Simulation summary

Formula; Symmetry; Case; Theory; Result; measured
B2 PtTi; Pm3̄m; -; DFT-PBE; "calculated density 12.56 g/cm³; average nearest-neighbour interatomic distance 2.753 Å; lattice parameter a 3.179 Å; avg. NN distance at the Pt site (8 neighbors) 2.753 Å"; a = 3.192 Å (diffraction)
Co₃Fe₂Pd₃; P4mm; -; DFT-PBEsol; "calculated density 10.23 g/cm³; average nearest-neighbour interatomic distance 2.506 Å; lattice parameter a 3.707 Å; cell parameter along the c axis 7.181 Å; avg. NN distance at the Pd site (12 neighbors) 2.651 Å"; -
NiPt₂Ru; P4/mmm; -; DFT-PBEsol; "calculated density 16.88 g/cm³; average nearest-neighbour interatomic distance 2.669 Å; lattice parameter a 3.774 Å; cell parameter along the c axis 3.797 Å; avg. NN distance at the Pt site (12 neighbors) 2.674 Å"; -
PbSi5C3Ge3; P3m1; -; DFT-PBE; "calculated density 4.819 g/cm³; average nearest-neighbour interatomic distance 2.093 Å; lattice parameter a 3.625 Å; cell parameter along the c axis 18.22 Å; avg. NN distance at the Pb site (3 neighbors) 2.276 Å"; -
paraelectric LiO₃Ta; -; -; DFT-PBEsol; "calculated density 7.367 g/cm³; average nearest-neighbour interatomic distance 1.973 Å; lattice parameter a 5.190 Å; cell parameter along the c axis 13.68 Å; avg. NN distance at the Ta site (6 neighbors) 1.983 Å"; "a = 5.22, c = 13.763 Å (trigonal); LiO3Ta (trigonal, R3c): density 7.454 g/cm³ (298 K, X-ray density)"
O₆SnSr₂Ti; Pmm2; -; DFT-PBE; "calculated density 5.517 g/cm³; average nearest-neighbour interatomic distance 2.109 Å; lattice parameter a 4.032 Å; b 8.014 Å; cell parameter along the c axis 4.079 Å; avg. NN distance at the Sr site (12 neighbors) 2.859 Å"; -
Cd₂SeTe; P3m1; -; DFT-PBE; "calculated density 5.436 g/cm³; average nearest-neighbour interatomic distance 2.731 Å; lattice parameter a 4.530 Å; cell parameter along the c axis 7.413 Å; shortest Cd–X distance (X any atom) 2.684 Å"; -
Ru₃W; R3̄m; -; DFT-r2SCAN; "calculated density 14.02 g/cm³; average nearest-neighbour interatomic distance 2.650 Å; lattice parameter a 8.646 Å; cell parameter along the c axis 2.673 Å; avg. NN distance at the Ru site (8 neighbors) 2.656 Å"; -
CuIn₄Ni₆Pd; Pmm2; -; DFT-PBE; "calculated density 8.225 g/cm³; average nearest-neighbour interatomic distance 2.526 Å; lattice parameter a 4.333 Å; b 5.182 Å; cell parameter along the c axis 8.825 Å; avg. NN distance at the Cu site (9 neighbors) 2.639 Å"; -
AsGa₃N₂; P6₃mc; -; DFT-PBEsol; "calculated density 5.898 g/cm³; average nearest-neighbour interatomic distance 2.030 Å; lattice parameter a 3.420 Å; cell parameter along the c axis 17.36 Å; avg. NN distance at the As site (4 neighbors) 2.354 Å"; -
Cu3Ti-type Cu₃Sn; -; -; DFT-PBEsol; "calculated density 9.270 g/cm³; average nearest-neighbour interatomic distance 2.599 Å; lattice parameter a 4.266 Å; b 5.396 Å; cell parameter along the c axis 4.814 Å; avg. NN distance at the Cu site (12 neighbors) 2.691 Å"; density 8.9 g/cm³ (orthorhombic Cu3Ti type), a = 4.32, b = 5.49, c = 4.74 Å (diffraction, on the paper's own axes)
GeSb₂Te₄; R3m; -; rev-vdW-DF2; "calculated density 6.287 g/cm³; average nearest-neighbour interatomic distance 2.992 Å; lattice parameter a 4.281 Å; cell parameter along the c axis 41.27 Å; shortest Ge–X distance (X any atom) 2.851 Å"; GeSb2Te4 (stable, layered, R-3m): density 6.467 g/cm³ (calculated from lattice parameters)
NbO₆Pb₂Sn; P4/mmm; -; DFT-PBE; "calculated density 8.426 g/cm³; average nearest-neighbour interatomic distance 2.204 Å; lattice parameter a 5.871 Å; cell parameter along the c axis 4.128 Å; avg. NN distance at the Nb site (6 neighbors) 2.020 Å"; -
LuN₂; Fm3̄m; -; DFT-PBEsol; "calculated density 9.037 g/cm³; average nearest-neighbour interatomic distance 2.297 Å; lattice parameter a 5.304 Å; avg. NN distance at the N site (4 neighbors) 2.297 Å"; -
HgMgTe₃Zn; P3m1; -; DFT-PBEsol; "calculated density 7.337 g/cm³; average nearest-neighbour interatomic distance 2.906 Å; lattice parameter a 4.133 Å; cell parameter along the c axis 10.30 Å; avg. NN distance at the Te site (6 neighbors) 2.941 Å"; -
LuBi2FeO6; R3; -; DFT-PBE; "calculated density 8.719 g/cm³; average nearest-neighbour interatomic distance 2.113 Å; lattice parameter a 5.792 Å; cell parameter along the c axis 14.64 Å; avg. NN distance at the Lu site (6 neighbors) 2.217 Å"; -
NaCl-type SeY; -; -; DFT-PBEsol; "calculated density 6.053 g/cm³; average nearest-neighbour interatomic distance 2.845 Å; lattice parameter a 5.690 Å; avg. NN distance at the Se site (6 neighbors) 2.845 Å"; a = 5.711 Å
AsB₂N; P3m1; -; DFT-PBEsol; "calculated density 4.742 g/cm³; average nearest-neighbour interatomic distance 1.721 Å; lattice parameter a 2.987 Å; cell parameter along the c axis 5.009 Å; average first-shell bond length around the B site 1.738 Å"; -
Al₂Co₃Cu₃; R3̄m; -; DFT-PBE; "calculated density 7.332 g/cm³; average nearest-neighbour interatomic distance 2.453 Å; lattice parameter a 4.051 Å; cell parameter along the c axis 20.14 Å; avg. NN distance at the Co site (8 neighbors) 2.480 Å"; -
Hf₂Se₈SnZr; I4̄2m; -; DFT-r2SCAN; "calculated density 6.866 g/cm³; average nearest-neighbour interatomic distance 2.617 Å; lattice parameter a 6.499 Å; cell parameter along the c axis 13.73 Å; average first-shell bond length around the Se site 2.701 Å"; -
AgAuNb₂Sc₂; P1̄; P-1 order; DFT-PBE; "calculated density 8.210 g/cm³; average nearest-neighbour interatomic distance 2.821 Å; lattice parameter a 6.299 Å; b 6.392 Å; cell parameter along the c axis 6.967 Å"; -
CrMo₂P₄Ta; Pmm2; -; DFT-r2SCAN; "calculated density 7.991 g/cm³; average nearest-neighbour interatomic distance 2.424 Å; lattice parameter a 3.167 Å; b 3.227 Å; cell parameter along the c axis 11.16 Å; avg. NN distance at the Cr site (6 neighbors) 2.384 Å"; -
Se₄SnW; P3m1; -; r²SCAN+rVV10; "calculated density 7.235 g/cm³; average nearest-neighbour interatomic distance 2.620 Å; lattice parameter a 3.617 Å; cell parameter along the c axis 12.53 Å; avg. NN distance at the Se site (3 neighbors) 2.620 Å"; -
NiZnPb2; P-3m1; -; DFT-PBEsol; "calculated density 10.82 g/cm³; average nearest-neighbour interatomic distance 2.628 Å; lattice parameter a 4.351 Å; cell parameter along the c axis 5.041 Å; avg. NN distance at the Pb site (6 neighbors) 2.815 Å"; -